[B1WC] Cd2SrK2O4 in C2/m: calculated widest gap near the Fermi level = 2.685 eV, calculated gap between filled and empty levels = 2.685 eV
[hybrid DFT (HSE06)] bixbyite manganese sesquioxide in Ia-3: calculated widest gap near the Fermi level = 1.222 eV, calculated gap between filled and empty levels = 0.000 eV, largest spin moment on one atom = 3.894 μB; vs measured: Mn2O3 (Ia-3): band gap 1.4 eV (film, optical absorptance); Mn2O3 (Pbca): ordered moment 4.2 μB (for Mn, 2 K, neutron powder diffraction)
[DFT (LDA)] KTaO3 in Pm-3m, neutral H interstitial, 40-atom cell: calculated widest gap near the Fermi level = 2.081 eV, calculated gap between filled and empty levels = 0.000 eV; vs measured: undoped KTaO3 (Pm-3m): band gap 3.5 eV (powder, diffuse reflectance)
[hybrid DFT (HSE06)] NaZnSeH in R-3m, neutral Se vacancy, 32-atom cell: calculated widest gap near the Fermi level = 1.468 eV, calculated gap between filled and empty levels = 1.468 eV
[hybrid DFT (HSE06)] PdCs2H2 in I4/mmm: calculated widest gap near the Fermi level = 2.024 eV, calculated gap between filled and empty levels = 2.024 eV
[LAK] NaGeCl3 in R3c, neutral vacant Ge site, 30-atom cell (remark: doubtful: the cell isn't fully relaxed): calculated widest gap near the Fermi level = 2.370 eV, calculated gap between filled and empty levels = 1.673 eV
[TASK] SnTiBa2O6 in Pmm2, H replacing O (site 2 of 5), 8.33% H: calculated widest gap near the Fermi level = 2.714 eV, calculated gap between filled and empty levels = 0.000 eV
[DFT-PBEsol] Cu2CaO4 in Pmna: calculated widest gap near the Fermi level = 0.816 eV, calculated gap between filled and empty levels = 0.816 eV
[MS0] thortveitite (Sc2Si2O7) in C2/m, Ta substituting for Sc, 1 in 6: calculated widest gap near the Fermi level = 4.205 eV, calculated gap between filled and empty levels = 0.347 eV
[hybrid DFT (HSE06)] PbZrO4 in C2/c, S replacing O, 1 in 16: calculated widest gap near the Fermi level = 2.454 eV, calculated gap between filled and empty levels = 2.454 eV
[DFT-PBEsol] MgCdZn6O8 in Pm, neutral Zn vacancy (site 1 of 6), 32-atom cell (remark: doubtful: the moment doesn't fit the electron count, so bands are partly filled on this k-mesh): calculated widest gap near the Fermi level = 0.788 eV, calculated gap between filled and empty levels = 0.000 eV
[DFT (r2SCAN)] HfTiGe2O8 in P2, Ga substituting for Ge (site 1 of 2), 1 in 8: calculated widest gap near the Fermi level = 3.127 eV, calculated gap between filled and empty levels = 0.000 eV
[DSH] CrCaP2O7 in P-1, neutral Ca on the Cr site, 44-atom cell (remark: not the ground state): calculated widest gap near the Fermi level = 6.854 eV, calculated gap between filled and empty levels = 6.854 eV, net spin moment of the cell = 12 μB, largest spin moment on one atom = 3.404 μB
[hybrid DFT (HSE06)] ZnNa2Ge2Se6 in Fmmm, In replacing Zn, 1 in 4 (remark: doubtful: the cell isn't fully relaxed): calculated widest gap near the Fermi level = 2.051 eV, calculated gap between filled and empty levels = 0.000 eV; vs measured: undoped ZnNa2Ge2Se6 (tetragonal): band gap 2.36 eV
[r2SCAN+rVV10] La2Ni2O5 in C2/c: calculated widest gap near the Fermi level = 0.624 eV, calculated gap between filled and empty levels = 0.624 eV
[DFT-PBEsol] AlGaScN3 in Cmc2_1, neutral native Sc interstitial, 24-atom cell: calculated widest gap near the Fermi level = 0.907 eV, calculated gap between filled and empty levels = 0.000 eV